DFT results

1. V₅RhIn₂ in P4̄m2: r2SCAN meta-GGA density 8.106 g/cm^3, average nearest-neighbor distance 2.514 angstrom, a-axis length 4.915 angstrom, c-axis lattice parameter 4.980 angstrom, average In-site bond length (12 nearest neighbors) 2.760 angstrom
2. Y2CoMnO6 in R-3: DFT (PBEsol) lowest zone-center optical phonon frequency (negative if imaginary) 42.83 cm-1
3. Ca₃ZnO in Pm3̄m: AM05 density of states within about 0.2 eV of the Fermi energy 0.651 states/eV per atom, shear modulus (VRH average) 37.59 GPa, Young's modulus (Voigt–Reuss–Hill average) 91.51 GPa, elastic tensor component C11 90.49 GPa, elastic tensor component C12 35.67 GPa, elastic tensor component C44 46.44 GPa
4. Au₂AlBSe₄ in I4̄: DFT (PBEsol) lowest zone-center optical phonon frequency (negative if imaginary) -25.30 cm-1
5. Sr₂AgHgBi₂ in P3m1, (0001) biaxial strain, ε = +1.5%: DFT-LDA computed bandgap 0.0 eV
6. Pd₂AgSn in P4/mmm: r2SCAN meta-GGA lowest zone-center optical phonon frequency (negative if imaginary) 68.20 cm-1
7. LiNbOsSn in F4̄3m: MS0 average volume per atom 16 Å³ per atom
8. LiVC2O6 in R-3: r2SCAN meta-GGA elastic tensor component C44 30.24 GPa, maximum spin magnetic moment on a single atom 1.688 μB, isotropic Poisson ratio (VRH) 0.257, longitudinal wave velocity of the polycrystalline aggregate 6.729 km/s, polycrystalline transverse sound velocity 3.849 km/s, θD^el 608.2 K
9. RbPbBi in P6₃mc, (112̄0) biaxial strain, ε = +3%: DFT (PBEsol) total energy per atom referenced to zero strain 6.882 meV/atom, ⟨σ∥⟩ (tension positive) 0.892 GPa
10. ordered PbSe₀.₅Te₀.₅ in Cm: DFT-LDA (remark: doubtful: the gap is so narrow that the bands may be inverted) directionally averaged hole effective mass (harmonic mean) 0.122 m₀
11. Na₂CdMnCl₆ in R3: rMS-RPBEl E_form -1.4 eV per atom
12. C₆H₆BIO₂ in P1̄: MS1 computed smallest valence-to-conduction band gap at the same k-point 3.772 eV
13. magnesium zirconium trioxide in P4mm: HSE06 hybrid DFT computed bandgap 3.7 eV
14. NaIn₂I₃ in Immm: DFT-LDA computed bandgap 1.6 eV
15. RbMnSb in P4/nmm, in the RbMnBi lattice: rev-vdW-DF2+SOC maximum spin magnetic moment on a single atom 3.847 μB, max. abs. orbital moment on a single atom 0.048 μB [measured: unstrained RbMnSb (P4/nmm): ordered moment = 4.22 μB (powder, for Mn, 9.9 K, neutron diffraction)]
16. Ti2Pd2GaSb in Ama2: r2SCAN meta-GGA largest Ti–ligand distance in the first coordination shell 3.108 angstrom
17. Li2PbSn in F-43m: r2SCAN meta-GGA density of states within about 0.2 eV of the Fermi energy 0.327 states/eV per atom, average Fermi velocity 6.328 10⁵ m/s
18. Fe₅PbAl₄ in P4/mmm: SevenNet-l3i5 (machine-learned potential) elastic tensor component C11 246.6 GPa, elastic tensor component C12 121.4 GPa, elastic tensor component C13 124.0 GPa, elastic tensor component C33 234.9 GPa, elastic tensor component C44 -31.59 GPa
19. W₂FePt₉ in P4/mmm: PET-OMat-S (machine-learned potential) average volume per atom 15 Å³ per atom
20. In₄Ga₂AlP₇ in R3m, +1% uniaxial strain parallel to [11̄00]: r2SCAN meta-GGA computed smallest valence-to-conduction band gap at the same k-point 1.070 eV
21. SrGeF in R3̄m: PBEsol+D3 average electron effective mass 0.08 m₀
22. ordered Sn₀.₃Ge₀.₇ in I4̄m2: r2SCAN meta-GGA E_form 0.1 eV per atom
23. Pd₃Ni₃Ag₂AuSn₆ in R3, (101̄0) biaxial strain, ε = -1%: HSEsol density of states within about 0.4 eV of the Fermi energy 0.263 states/eV per atom, total energy per atom referenced to zero strain 1.932 meV/atom, ⟨σ∥⟩ (tension positive) -2.068 GPa
24. In₆N₄PAs in P3m1, (0001) biaxial strain, ε = +2%: r2SCAN meta-GGA average volume per atom 19 Å³ per atom
25. Sn₂TaZrO₆ in R3m: WC (remark: doubtful: it includes the strain energy of another functional's geometry) E_form -2.2 eV per atom
26. HfGaIr₂ in Fm3̄m: CHGNet 0.3.0 (machine-learned potential) average volume per atom 16 Å³ per atom
27. Mo3Mg in Pm-3n, on the lattice of Mo3Zn: r²SCAN+rVV10 density of states within about 0.2 eV of the Fermi energy 0.735 states/eV per atom
28. Ga₆IrTeSe in P6̄2m: MACE-MPA-0 (machine-learned potential) E_form -0.2 eV per atom
29. BaCu₂GaS₄ in I4̄2m: SevenNet-0 (machine-learned potential) elastic tensor component C44 18.05 GPa, isotropic Poisson ratio (VRH) 0.364, longitudinal wave velocity of the polycrystalline aggregate 4.047 km/s, polycrystalline transverse sound velocity 1.870 km/s, θD^el 224.6 K
30. tantalum mononitride in P6̄2m, +3% strain along the [11̄00] axis, no transverse cell relaxation: r2SCAN meta-GGA (remark: doubtful: the average over energy may be far from the value at the Fermi level itself, and can even change the other way) density of states within about 0.2 eV of the Fermi energy 0.093 states/eV per atom
31. Ta2MoO8 in Cmm2, at 10 GPa: r2SCAN meta-GGA largest Mo–ligand distance in the first coordination shell 1.881 angstrom, volumetric change -4.242 %
32. Ta₃NiO₈ in Cm: DFT-LDA (remark: doubtful: it includes the strain energy of another functional's geometry) E_form -2.8 eV per atom